{"compound": "hexagonal TiTaAlN", "space_group": "P-6m2", "method": "MACE-MPA-0 (machine-learned potential)", "energy of formation [eV/atom]": -0.96}
{"compound": "tetragonal TiNbCN", "space_group": "I4_1md", "method": "PBEsol", "density of states within about 0.4 eV of the Fermi level [states/eV per atom]": 0.343}
{"compound": "alpha-Zr2N2S", "method": "DSH", "theoretical widest gap near the Fermi level [eV]": 1.520, "theoretical gap between filled and empty levels [eV]": 1.520, "measured": "Zr2N2S (P63/mmc): optical gap = 2.9 eV (film, nanostructure, 99 nm, ellipsometry)"}
{"compound": "Ba2PdCu3Sb4", "space_group": "C222", "system": "Sn substituting for Sb (site 2 of 3), 1 in 12", "method": "HSE06", "remark": "doubtful: it includes the strain energy of another functional's geometry", "substitution energy [eV]": 0.30}
{"compound": "SnSTe", "space_group": "I41md", "system": "neutral S vacancy, 24-atom cell", "method": "LDA", "remark": "doubtful: the cells may differ in a second way, such as a distortion that only some of them made, so their differences needn't come from the stated change", "density of states within about 0.4 eV of the Fermi level [states/eV per atom]": 0.281}
{"compound": "rhombohedral SnGe3S2Se2", "space_group": "R3m", "system": "(11-20)-oriented surface, 9.8 Å thick", "method": "r2SCAN", "ionization energy [eV]": 4.65}
{"compound": "HoRu2Si2", "space_group": "I4/mmm", "system": "(100) surface, 4.1 Å film", "method": "r2SCAN", "work function [eV]": 4.29}
{"compound": "orthorhombic MnFe2Co3", "space_group": "Cmmm", "system": "(100)-oriented surface, 8.3 Å thick", "method": "PBEsol", "theoretical band gap [eV]": 0.00}
{"compound": "trigonal VCo2NiSi5", "space_group": "P3m1", "system": "(11-20)-oriented surface, 5.6 Å thick", "method": "HSE06", "theoretical band gap [eV]": 0.00}
{"compound": "tetragonal TaNb4Ga3", "space_group": "I4/mcm", "system": "(101)-oriented surface, 9.1 Å thick", "method": "PBEsol", "remark": "doubtful: the average over energy may be far from the value at the Fermi level itself, and can even change the other way", "density of states within about 0.2 eV of the Fermi level [states/eV per atom]": 0.877}
{"compound": "orthorhombic CsK5S6", "space_group": "Amm2", "method": "PET-OMAD-S (machine-learned potential)", "shear modulus (Hill average) [GPa]": 9.84, "Young's modulus (Hill average) [GPa]": 25.07, "highest zone-centre vibration of the computed cell [cm⁻¹]": 473.9, "energy of mixing from KS and CsS in the P-62m structure [meV/atom]": 4.115, "Poisson's ratio (Hill average)": 0.275, "longitudinal speed of sound in a polycrystal [km/s]": 3.687}
{"compound": "tetragonal Mo2IrCo", "space_group": "P4/mmm", "system": "(110)-oriented surface, 5.7 Å thick", "method": "MS0", "work function [eV]": 4.49}
{"compound": "trigonal Mn2CoO6", "space_group": "P-31m", "system": "2D sheet, 1 layer thick", "method": "r2SCAN", "ionization energy [eV]": 8.53}
{"compound": "orthorhombic InGaAs2", "space_group": "Pmc2_1", "system": "(010)-oriented surface, 21.6 Å thick", "method": "r2SCAN", "theoretical smallest direct gap [eV]": 0.662, "measured": "bulk Ga0.5In0.5As (alloy, F-43m): band gap = 0.75 eV"}
{"compound": "monoclinic CdZn3Se4", "space_group": "Cm", "system": "neutral zinc on the cadmium site, 32-atom supercell", "method": "HSE06", "theoretical widest gap near the Fermi level [eV]": 2.105, "theoretical gap between filled and empty levels [eV]": 2.105, "measured": "CdZn3Se4 (alloy, F-43m): band gap = 2.46 eV (film, 15 K, photoluminescence)"}
{"compound": "tetragonal Rb4KI5", "space_group": "I4/mmm", "method": "PBEsol", "energy of formation [eV/atom]": -1.64}
{"compound": "tetragonal La4FeCo3Sn4N4", "space_group": "I-42m", "method": "PBEsol", "theoretical band gap [eV]": 0.00}
{"compound": "cubic Zr4As3N", "space_group": "Pm-3m", "method": "r2SCAN", "remark": "doubtful: the cell and its end members may not have kept one structure", "energy of mixing from ZrN and ZrAs in the Fm-3m structure [meV/atom]": 379.2}
{"compound": "tetragonal Nb2Ru", "space_group": "I4/mmm", "system": "(001)-oriented surface, 14.4 Å thick", "method": "r2SCAN", "work function [eV]": 4.08}
{"compound": "MnP-type tungsten phosphide", "system": "(010)-oriented surface, 8.1 Å thick", "method": "HSE06", "remark": "doubtful: it includes the strain energy of another functional's geometry", "surface energy [J/m2]": 2.33}
{"compound": "tetragonal ZrTi2Mo", "space_group": "P4/mmm", "method": "PBEsol", "density of states within about 0.4 eV of the Fermi level [states/eV per atom]": 1.441}
{"compound": "BaAgInP2", "space_group": "C2/m", "system": "(001) surface, 9.1 Å film", "method": "PBEsol", "ionization energy [eV]": 3.07}
{"compound": "monoclinic NiMn", "space_group": "P2/m", "method": "HSE06", "net moment [μB/atom]": 2.24}
{"compound": "TiCoNi2Al2", "system": "slab model of the (010) surface, thickness: approx. 12 Å, indexing: ordered cell, substitution: Ge for outermost Al", "method": "HSE06", "density of states within about 0.2 eV of the Fermi level [states/eV per atom]": 0.410}